Simulation summary

## Pt$_4$AgTiCu$_4$ in Pmmm, -3% isotropic strain within the (100) plane
r²SCAN results
remark: without LO-TO splitting
top zone-centre optical mode: 272 cm^-1

## TiAg$_2$ in Cmmm
PET-OMat-S (machine-learned potential) results
remark: without LO-TO splitting
top zone-centre optical mode: 194 cm^-1

## 2H-CuAlO2 in P63/mmc, -1.5% uniaxial strain along [1-100]
GGA-PBEsol results
remark: without LO-TO splitting
top zone-centre optical mode: 845 cm^-1
measured: unstrained CuAlO2 (delafossite, R-3m): highest zone-centre phonon = 767 cm⁻¹ (powder, Raman spectroscopy)

## MgPdNiIn in F-43m
GGA-PBEsol results
remark: without LO-TO splitting
top zone-centre optical mode: 266 cm^-1

## C$_2$BiO$_3$ in C2/m, -2.4% biaxial strain in (100), no Poisson relaxation
r²SCAN+D3(BJ) results
remark: without LO-TO splitting
top zone-centre optical mode: 1840 cm^-1

## Au$_{10}$InSn in C2/m
r²SCAN results
remark: without LO-TO splitting
top zone-centre optical mode: 141 cm^-1

## IBr$_3$ in P$\bar{1}$, at a pressure of 2 GPa
DFT-LDA results
remark: without LO-TO splitting
top zone-centre optical mode: 220 cm^-1

## SrNiRuGe$_2$ in I$\bar{4}$m2, +3% biaxial strain in (001), no Poisson relaxation
r²SCAN results
remark: without LO-TO splitting
top zone-centre optical mode: 258 cm^-1

## TaNb2Sb3 in Imm2, at 6 GPa
MACE-MPA-0 (machine-learned potential) results
remark: without LO-TO splitting
top zone-centre optical mode: 240 cm^-1

## Ta$_2$S$_5$ in C2/c
GGA-PBEsol results
remark: without LO-TO splitting
top zone-centre optical mode: 455 cm^-1

## HfPtS$_2$Se$_2$ in C2/m
rVV10 results
remark: without LO-TO splitting
top zone-centre optical mode: 315 cm^-1

## Ca$_2$MgPAs in Cmc2$_1$
GGA-PBEsol results
remark: without LO-TO splitting
top zone-centre optical mode: 351 cm^-1

## Al5P2As2Sb in I-4m2
r²SCAN results
remark: without LO-TO splitting
top zone-centre optical mode: 440 cm^-1

## TaNb$_2$W$_3$ in P4/mmm
r²SCAN results
remark: without LO-TO splitting
top zone-centre optical mode: 249 cm^-1

## Ag3IrAu2 in P4/mmm
GGA-PBEsol results
remark: without LO-TO splitting
top zone-centre optical mode: 181 cm^-1

## Ti2ZnGa in P4/mmm
r²SCAN results
remark: without LO-TO splitting
top zone-centre optical mode: 323 cm^-1